Pt3Ni5Ge3Si5 (Cm, monoclinic) | HSE12 | DOS within ~0.4 eV of E_F 0.222 states/eV per atom
Sr2IrCu3Ga4 (P-4m2), neutral Ir interstitial, 30-atom cell | HSE06 | DOS within ~0.4 eV of E_F 0.356 states/eV per atom
TiMoS2Se2 (P3m1, trigonal), neutral vacant Mo site, calculated in a cell of 24 atoms | EV93 (remark: doubtful: the cell, or its vacuum, may be too small for this result) | DOS within ~0.4 eV of E_F 0.449 states/eV per atom
AgNiPtO4 (Imma), neutral Ag vacancy, 28-atom cell | r2SCAN | DOS within ~0.4 eV of E_F 0.284 states/eV per atom | spin polarization ratio near the Fermi energy 58.70 % | total spin moment m_s of the cell 3 μ_B | largest on-site spin moment 0.969 μ_B
MoAl5 (R-3c, rhombohedral), Pt substituting for Mo, site fraction 1/8 | HSE06 | DOS within ~0.4 eV of E_F 0.245 states/eV per atom
Co2FeSi (P4/mmm, tetragonal) | PBEsol | DOS within ~0.4 eV of E_F 0.908 states/eV per atom | spin polarization ratio near the Fermi energy -54.62 % | largest on-site spin moment 2.656 μ_B; vs experiment: Co2FeSi (L2_1 full Heusler, Fm-3m): ordered moment 2.6 μB (for Fe, 300 K, XMCD at L2)
CaW2B6 (Immm, orthorhombic), Al substituting for B (8-fold site), site fraction 1/18 | BEEF-vdW | DOS within ~0.4 eV of E_F 0.301 states/eV per atom
CoPt2Al4 (R-3m, rhombohedral), neutral antisite Al on the Pt sublattice, calculated in a cell of 28 atoms | rVV10 | DOS within ~0.4 eV of E_F 0.358 states/eV per atom
YSc2Pd4In (R-3m), neutral Sc-on-Y antisite, 32-atom cell | r2SCAN | DOS within ~0.4 eV of E_F 0.566 states/eV per atom
W2MoReS8 (Imm2, orthorhombic), Sb substituting for W, site fraction 1/4 | SG4 (remark: doubtful: the average over energy may be far from the value at the Fermi level itself, and can even change the other way) | DOS within ~0.4 eV of E_F 0.372 states/eV per atom
Ca5Ga2Al (Fmmm, orthorhombic) | PBEsol | DOS within ~0.4 eV of E_F 0.867 states/eV per atom
V3N2 (R-3c, rhombohedral) | AM05 | DOS within ~0.4 eV of E_F 0.715 states/eV per atom
Sc4IrCo2 (R-3m, rhombohedral), neutral antisite Ir on the Sc sublattice (11-fold site), calculated in a cell of 28 atoms | LDA | DOS within ~0.4 eV of E_F 0.669 states/eV per atom
CaIn6Ga (P4/mmm, tetragonal), neutral vacant In site (site 2 of 2), calculated in a cell of 32 atoms | LDA | DOS within ~0.4 eV of E_F 0.486 states/eV per atom
Ag17Cu3 (P1, triclinic) | LDA (remark: doubtful) | DOS within ~0.4 eV of E_F 0.245 states/eV per atom
CaScSn6 (P4/mmm, tetragonal), Hf substituting for Sc, site fraction 1/4 | HISS | DOS within ~0.4 eV of E_F 0.375 states/eV per atom
IrPtCuAl (F-43m, cubic) | BEEF-vdW (remark: doubtful) | DOS within ~0.4 eV of E_F 0.410 states/eV per atom
HfNiAl5 (P4/mmm), neutral H interstitial, 28-atom cell | HSE06 | DOS within ~0.4 eV of E_F 0.261 states/eV per atom
Zr2Nb2Fe4AsP3 (Pm, monoclinic) | HSE03 | DOS within ~0.4 eV of E_F 0.465 states/eV per atom
delta′-NbN, B substituting for N, site fraction 1/18 | r2SCAN+D3(BJ) | DOS within ~0.4 eV of E_F 0.252 states/eV per atom
Ca2Pt6Pd2P (Cm, monoclinic), Ag substituting for Pt (8-fold site), site fraction 1/18 | r2SCAN | DOS within ~0.4 eV of E_F 0.451 states/eV per atom
Y8As3PS3 (R-3m, rhombohedral), neutral H interstitial, calculated in a cell of 30 atoms | HISS | DOS within ~0.4 eV of E_F 0.290 states/eV per atom
ordered Sn0.5Ge0.5 (Cm, monoclinic), Si substituting for Ge (site 4 of 4), site fraction 1/16 | optB88-vdW | DOS within ~0.4 eV of E_F 0.158 states/eV per atom
Pt4Ni2GeSi2 (Pm), In substituting for Si (site 2 of 2), 1 in 8 | r2SCAN | DOS within ~0.4 eV of E_F 0.303 states/eV per atom
Cr3Sn (Pm-3n, cubic) | HISS | DOS within ~0.4 eV of E_F 0.594 states/eV per atom
TiNb2Ru6Al3 (I4/mmm, tetragonal), neutral vacant Ru site (next to 4 Al, 2 Nb and 2 Ti), calculated in a cell of 24 atoms | GAM | DOS within ~0.4 eV of E_F 0.393 states/eV per atom
Hf2ZrCo4Si4 (Immm, orthorhombic), neutral H interstitial, calculated in a cell of 33 atoms | SOGGA | DOS within ~0.4 eV of E_F 0.636 states/eV per atom
Y6CoCu5 (C2/m, monoclinic), Ni substituting for Cu (site 2 of 3), site fraction 1/10 | r2SCAN+rVV10 | DOS within ~0.4 eV of E_F 0.665 states/eV per atom
SrIr2GaSn (P4/nmm, tetragonal), neutral vacant Ir site (4-fold site), calculated in a cell of 30 atoms | r2SCAN+SOC | DOS within ~0.4 eV of E_F 0.491 states/eV per atom
Nb4Pd8TlInGa2 (Fmmm, orthorhombic) | HSE06 | DOS within ~0.4 eV of E_F 0.527 states/eV per atom
La2Ga2Sn (P4/mbm), Al substituting for Ga, 1 in 12 | PBEsol | DOS within ~0.4 eV of E_F 0.624 states/eV per atom
HfTa2NbC4 (R3m, rhombohedral), Pb substituting for Hf, site fraction 1/4 | WC | DOS within ~0.4 eV of E_F 0.327 states/eV per atom